First-principles data

* MgCdS2 (No. 156): evGW0@r2SCAN calculated Eg 3.64 eV
* C10H24Cu2N4O8 (No. 2), at 2 GPa: HSE06+D3(BJ) (remark: not the ground state) calculated Eg 3.37 eV
* MgAl2O4 (Cmcm), +1.2% biaxial strain in the (001) plane: TM calculated Eg 5.21 eV
* Cu3SbSe4 (No. 121), +2% [001] uniaxial strain: HSE06 hybrid DFT calculated Eg 0.00 eV [experiment: unstrained Cu3SbSe4 (stannite type, I-42m): band gap 0.3 eV (298 K)]
* CdGeP2 chalcopyrite, ε_biax = +4.5% in the (001) plane: M06-SX calculated Eg 1.41 eV [experiment: unstrained CdGeP2 (I-42d): band gap 1.8 eV]
* BiOF (No. 166): HISS calculated Eg 5.02 eV [experiment: BiOF (P4/nmm): band gap 3.93 eV (powder, diffuse reflectance)]
* Ba2ZnAsSb (No. 36), at the lattice parameters of Sr2ZnAsSb: N12-SX calculated Eg 0.46 eV
* C9H11ClN2O (No. 2), at 0.5 GPa: HISS calculated Eg 4.02 eV